DFT (PBEsol) run on SnPb2SSe2 (Immm, orthorhombic), -0.75% uniaxial strain along [100] finished: lattice parameter a = 4.191 angstrom, b lattice parameter = 6.004 angstrom, lattice parameter c = 12.77 angstrom, volumetric mass density = 7.477 g cm⁻³, average nearest-neighbour interatomic distance = 2.949 angstrom, distance from selenium to the closest atom in its first coordination shell = 2.961 angstrom
PBE+U run on olivine FeMgSiO4 finished: net magnetization = 0.00 μB per atom
MS2 run on Zr2TeS2Se, sheet, on the lattice of Sn2TeS2Se (remark: doubtful: the gap is so narrow that the bands may be crossed or inverted) finished: calculated Eg^dir = 0.300 eV
DFT (PBE) run on delta′-NbN, started as NiAs type finished: formation energy = -1.01 eV atom⁻¹; vs lab value: NbN (phase not stated): formation enthalpy -56.2 kcal/mol (298 K)
DFT (PBEsol) run on rhombohedral LaGaO3 (R-3c), +0.75% biaxial strain in the (0001) plane finished: strain perpendicular to the (0001) plane = -0.504 %
DFT (PBE) run on Si3Ge2C3 (Cmm2, orthorhombic) finished: lattice parameter a = 6.693 angstrom, b lattice parameter = 6.803 angstrom, lattice parameter c = 4.768 angstrom, volumetric mass density = 4.062 g cm⁻³, average nearest-neighbour interatomic distance = 2.021 angstrom, distance from carbon to the closest atom in its first coordination shell = 1.960 angstrom
r2SCAN meta-GGA run on Ti2CN (Pmmn), +0.8% uniaxial strain along [010] finished: volume = 9.9 Å^3/atom
HSE03 run on InGaAlAs3 (P3m1) finished: calculated Eg^dir = 0.619 eV
SCAN run on AlIn5As6 (Cm) finished: calculated bandgap = 0.32 eV
DFT (PBEsol) run on perovskite-type RbNbO3 (Amm2) finished: calculated bandgap = 2.14 eV
SevenNet-l3i5 (machine-learned potential) run on AlGa4NAs4 (I-4m2, tetragonal) finished: G_VRH = 27.39 GPa, isotropic Young's modulus in the Voigt–Reuss–Hill (VRH) scheme = 72.22 GPa, C11 = 101.7 GPa, C12 = 39.70 GPa, C13 = 54.06 GPa, C33 = 98.92 GPa
DFT (PBEsol) run on Zn4MgCaAs4 (P2/m, monoclinic) finished: lattice parameter a = 6.799 angstrom, b lattice parameter = 4.085 angstrom, lattice parameter c = 7.040 angstrom, volumetric mass density = 5.313 g cm⁻³, average nearest-neighbour interatomic distance = 2.564 angstrom, angle β between the conventional lattice vectors a and c = 90.38 degrees
DFT (PBE) run on SiC (Cm, monoclinic) finished: volumetric mass density = 3.138 g cm⁻³, average nearest-neighbour interatomic distance = 1.752 angstrom, lattice parameter a = 10.97 angstrom, b lattice parameter = 2.809 angstrom, lattice parameter c = 4.538 angstrom, angle β between the conventional lattice vectors a and c = 114.4 degrees; vs lab value: SiC (phase not stated): density 3.16 g/cm³ (ceramic, 293 K, sintered)
DFT (PBEsol) run on rock-salt CsF (Fm-3m, cubic) finished: volume = 26.4 Å^3/atom; vs lab value: volume 27.11 Å³/atom (diffraction)
r2SCAN+rVV10 run on TiZrMg2O6 (I4/m, tetragonal) finished: CBM effective mass = 0.96 mₑ
DFT-LDA run on GeSn2N4 (Pm) (remark: doubtful: it includes the strain energy of another functional's geometry) finished: formation energy = -0.03 eV atom⁻¹
DFT (PBEsol) run on NiRuSi4 (R-3m, rhombohedral), at 12 GPa finished: volume = 13.1 Å^3/atom
DFT (PBE) run on GeSi4C4Sn (Imm2, orthorhombic), -2% biaxial strain in the (001) plane finished: volume = 12.8 Å^3/atom
DFT (PBEsol) run on ordered Al0.75Ga0.25N (Pm-3m, cubic), at 16 GPa (remark: without LO-TO splitting) finished: highest-frequency Γ mode without LO–TO splitting = 731 1/cm
SCAN run on VNa3As2Cl2 (Fmm2, orthorhombic), at 0.5 GPa finished: volume = 23.7 Å^3/atom
DFT (PBEsol) run on VMnAs2Br2 (Pm, monoclinic), at 1.5 GPa finished: net magnetization = 0.62 μB per atom
DFT (PBEsol) run on BaPbZr2O6 (Pmm2), +0.8% uniaxial strain along [001] finished: strain energy per atom = 0.465 meV atom⁻¹, uniaxial normal stress (compression negative) = 1.306 GPa
SevenNet-0 (machine-learned potential) run on BaHgPb (C2/m), +1.5% biaxial strain in the (001) plane finished: strain energy per atom = 1.741 meV atom⁻¹, ⟨σ∥⟩ (tension positive) = 0.512 GPa
PBE0@PBE run on BiZrBaNaO6 (F-43m, cubic) finished: calculated Eg^dir = 3.843 eV